We ran SevenNet-0 (machine-learned potential) on Ga$_5$As$_3$Sb$_2$ [R3m, rhombohedral] and found that its average volume per atom is 26.1 Å³/atom.
In experiments on TaYO4 (P2/c), the volume is 12.22 Å³/atom (diffraction). When TaYO$_4$ [Cmmm, orthorhombic] is calculated with PBEsol, the average volume per atom is 13.1 Å³/atom.